First-principles data

[DFT (PBEsol)] Hf₄RhZn in P4/mmm: mean atomic volume = 18.6 Å3/atom
[GFN1-xTB (tight binding)] GeSi₂Sn in P3m1, -1% biaxial strain in the (10-10) plane: mean atomic volume = 24.3 Å3/atom
[DFT (PBEsol)] Al₄As₂PSb in I-42m, +3% uniaxial strain along [100]: mean atomic volume = 23.9 Å3/atom
[r2SCAN+D3(BJ)] Nb2TiSnS8 in P-1, +1.5% uniaxial strain along [001]: mean atomic volume = 20.9 Å3/atom
[r2SCAN+D3(BJ)-ATM] Pt₃Se₈Sn in C2/m: mean atomic volume = 22.9 Å3/atom
[DFT-LDA] LiNbO₂ in R3m: mean atomic volume = 9.2 Å3/atom [experiment: LiNbO2 (P63/mmc): volume 9.66 Å³/atom (diffraction)]
[TM] SeZn, +2% biaxial strain in the (110) plane: mean atomic volume = 22.8 Å3/atom [experiment: unstrained SeZn (F-43m): volume 22.76 Å³/atom (diffraction)]
[r2SCAN meta-GGA] HfS₈Sn₂Zr in I-4m2: mean atomic volume = 23.7 Å3/atom
[optPBE-vdW] CoFe₂Ni₃Pt₆ in C2/m: mean atomic volume = 13.8 Å3/atom
[OFR2] Na2SrSiO4 in I-42m: mean atomic volume = 13.0 Å3/atom
[HSE12+SOC] GaLa₂Y in P4/mmm: mean atomic volume = 29.6 Å3/atom
[HISS] hexagonal La2O3 in P-3m1: mean atomic volume = 16.3 Å3/atom [experiment: La2O3 (Ia-3): volume 18.62 Å³/atom (diffraction)]